DFT results

| crystal | space group | system | method | remark | result | lab value |
|---|---|---|---|---|---|---|
| (10-10) Hf6Sb2As surface | No. 189 | 6.5 Å thin film | DFT-HSE06 | - | theoretical band gap 0.0 eV | - |
| MgGe2I6 | No. 12 | - | DFT-HSE06 | doubtful: it includes the strain energy of another functional's geometry | energy of formation -0.7 eV/atom | - |
| Ga8As7Sb | No. 6 | Ga-site Si (site 3 of 8), substituted fraction x = 1/16 | DFT-r2SCAN | - | theoretical widest gap near the Fermi level 0.637 eV; theoretical gap between filled and empty levels 0.000 eV | - |
| Cu2NiAsS4 | No. 121 | - | DFT-HSE06 | - | density of states within about 0.4 eV of the Fermi level 0.337 states/eV per atom | - |
| Ba4PtPd2 | I-42d | Au substituting for Pt, 1 in 4 | vdW-DF-cx | doubtful: it includes the strain energy of another functional's geometry | substitution energy 0.2 eV | - |
| (11-20) HfZrCTe surface | No. 164 | 8.7 Å thin film | DFT-r2SCAN | - | surface energy 1.6 J/m2 | - |
| SbGaSe2Te | Pm | - | HSE06+D3 | - | mean spacing of the layers 10.19 Å | - |
| (10-10) Mg3IrCu2 surface | No. 164 | 3.8 Å thin film | DFT (LDA) | doubtful: it includes the strain energy of another functional's geometry | surface energy 1.3 J/m2 | - |
| Cu2RuPtZn | No. 5 | - | DFT-PBEsol | - | longitudinal speed of sound in a polycrystal 4.803 km/s; transverse speed of sound in a polycrystal 2.216 km/s; elastic Debye temperature 316.2 K | - |
| (100) CdZn4S5 surface | No. 44 | 3.8 Å thin film | HSEsol | - | theoretical band gap 3.7 eV | CdZn4S5 (alloy, F-43m): band gap = 3.25 eV (film, 190 nm, optical absorption) |
| BaAuIn2Ge | No. 107 | - | DFT-HSE06 | doubtful: it includes the strain energy of another functional's geometry | energy of formation -0.6 eV/atom | - |
| K2NaInAs2 | C2/c | neutral K-on-In antisite, 24-atom cell | DFT-PBEsol | doubtful: the moment doesn't fit the electron count, so bands are partly filled on this k-mesh | net spin moment of the cell 1.666 μB; largest spin moment on one atom 0.236 μB | - |